Calculated properties

| Compound | Symmetry | Case | Theory | Remark | Result | measured |
|---|---|---|---|---|---|---|
| GaS | R-3m | Ta substituting for Ga, 1 in 14 | DFT-PBEsol | - | net spin moment of the cell 2 μB; largest spin moment on one atom 1.659 μB | - |
| Sc2Pt9Zn intermetallic | P4/mmm | neutral vacancy on the Pt sublattice (V_Pt) (site 1 of 4), 24-atom cell | DFT-PBEsol | - | density of states within about 0.4 eV of the Fermi level 0.703 states/eV per atom | - |
| Ag8Cu intermetallic | R-3 | (0001) facet, 6.9 Å film | r2SCAN+SOC | doubtful: it includes the strain energy of another functional's geometry | surface energy 0.91 J/m2 | - |
| thortveitite-type In2Ge2O7 | C2/m | - | vdW-DF3-opt2 | - | calculated band gap 2.01 eV | band gap = 4.43 eV |
| K6O2Se | P-31m | - | DFT-HSE06 | - | calculated smallest direct gap 1.935 eV | - |
| Ti3Nb3GeSi2 | P-62m | - | DFT-HSE06 | - | energy of formation -0.74 eV/atom | - |
| InAlGa2As2P2 | Pm | - | DFT-HSE06 | - | density 4.486 g/cm³; mean distance to the nearest neighbour 2.420 Å; lattice constant a 5.678 Å; lattice constant b 3.999 Å; lattice constant c 8.039 Å; β of the conventional cell 90.03 ° | - |
| TaRu3 | - | (0001) film, about 9 Å thick, with Rh for the outermost Ru | DFT-PBEsol | - | density of states within about 0.2 eV of the Fermi level 1.023 states/eV per atom | - |
| TiNbMo4 | Cmmm | (010) surface, 14.3 Å film | SG4 | doubtful | density of states within about 0.2 eV of the Fermi level 1.193 states/eV per atom | - |
| yttrium gold silicide YAuSi | - | thin film exposing the (001) face, about 12 Å thick (on the ordered crystal's own axes), with Gd for the outermost Y | DFT-r2SCAN | - | density of states within about 0.2 eV of the Fermi level 0.423 states/eV per atom; spin polarisation near the Fermi level 28.68 %; largest spin moment on one atom 6.905 μB | - |
| Cd2P3I | C2/c | - | HSEsol | - | calculated band gap 1.73 eV | band gap = 1.74 eV (powder) |
| sodium magnesium aluminum selenide NaMg2AlSe4 | I-42m | (100) facet, 12.6 Å film | DFT-PBEsol | - | electron affinity 4.15 eV | - |
| SrPt3Si2 | P6/mmm | - | DFT (LDA) | - | energy of formation -0.89 eV/atom | - |
| ScInGaN3 | Cc | - | DFT-r2SCAN | - | lattice constant a 10.28 Å; lattice constant b 5.926 Å; lattice constant c 5.372 Å | - |
| Mg4Pd5Cu intermetallic | P4/mmm | Pt at the Pd position (Pt_Pd) (next to 4 Cu, 4 Mg and 6 Pd), 1 in 20 | DFT-r2SCAN | - | substitution energy -0.22 eV | - |
| ZnHgSeTe | C2 | - | DFT-r2SCAN | - | mean distance from Hg to its 4 nearest neighbours 2.758 Å; mean distance from Zn to its 4 nearest neighbours 2.562 Å | - |